Simulation summary

Experiment gives unstrained Mn2Ni4InGa (alloy, Fm-3m) a saturation moment per atom of 1.034 μB (6 K, SQUID magnetometry). Calculations on Mn2Ni4InGa [R-3m] (-3.6% uniaxial strain along [1-100], other dimensions held) with DFT-r2SCAN yield a net spin moment of 1.13 μB per atom.